DFT results

1. BaLaV₂O₆ (#123): DFT-r2SCAN incompressibility 192 GPa
2. MnInF₅ (#55): r²SCAN+U incompressibility 73 GPa
3. ScNi2Si3 (I4/mmm): DFT-r2SCAN incompressibility 150 GPa
4. V₆SnSb (#200): DFT-r2SCAN incompressibility 181 GPa
5. FeF₃ (#194): r²SCAN+U incompressibility 108 GPa; vs expt.: FeF3 (R-3c): bulk modulus 12 GPa (powder, high-pressure energy-dispersive X-ray diffraction)
6. NaLaScTaO6 (Pc): DFT-r2SCAN incompressibility 161 GPa
7. Fe₄Be₂₁B₃ (#166): DFT-r2SCAN incompressibility 164 GPa
8. Na3LiFe4O12 (R3): DFT-r2SCAN incompressibility 89 GPa
9. Zn₃V₂N₅ (#36): DFT-r2SCAN incompressibility 170 GPa
10. FeBeSi (#129): DFT-r2SCAN incompressibility 137 GPa
11. Sc₂ZrFe₃Ge₃ (#62): DFT-r2SCAN incompressibility 113 GPa
12. Ti₂O₃ (#15): r²SCAN+U incompressibility 181 GPa; vs expt.: Ti2O3 (α-Al2O3 type, R-3c): bulk modulus 206.44 GPa (296 K, isothermal, Hill average of single-crystal constants, ultrasonic pulse)
13. Zn11P6S2 (I-43m): r²SCAN+rVV10 incompressibility 79 GPa
14. TiCrIr₂ (#139): DFT-r2SCAN incompressibility 242 GPa
15. FeB2 (P63/mmc): DFT-r2SCAN incompressibility 263 GPa
16. Co₂NbIn (#225): DFT-r2SCAN incompressibility 182 GPa
17. ZnSn₂VO₆ (#146): r²SCAN+U incompressibility 170 GPa
18. Mn₃Te₄ (#227): DFT-r2SCAN incompressibility 49 GPa
19. Ti₆Al₂N (#139): DFT-r2SCAN incompressibility 144 GPa
20. ScNiGa (#62): DFT-r2SCAN incompressibility 118 GPa
21. Ni₂O₃ (#43): r²SCAN+U incompressibility 185 GPa
22. double perovskite Ca₂CrOsO₆: r²SCAN+U incompressibility 188 GPa
23. Y₅Sb₃O₁₄ (#6): DFT-r2SCAN incompressibility 140 GPa
24. Th₂PTe (#166): r²SCAN+rVV10 incompressibility 92 GPa
25. WReB₂ (#109): DFT-r2SCAN incompressibility 368 GPa
26. BeAlBO₄ (#62): DFT-r2SCAN incompressibility 246 GPa
27. BeP₂S₆ (#122): DFT-r2SCAN incompressibility 30 GPa
28. NaLiSrS₂ (#156): r²SCAN+rVV10 incompressibility 43 GPa
29. La₄NiTi₂N₇ (#71): DFT-r2SCAN incompressibility 148 GPa
30. defect chalcopyrite ZnGa₂Te₄: r²SCAN+rVV10 incompressibility 37 GPa; vs expt.: ZnGa2Te4 (alloy, I-42m): bulk modulus 39.8 GPa (295 K, diamond-anvil X-ray diffraction to 12.1 GPa)
31. MgZnSnSiAs₄ (#82): r²SCAN+rVV10 incompressibility 65 GPa
32. cubic VFeSb: DFT-r2SCAN incompressibility 66 GPa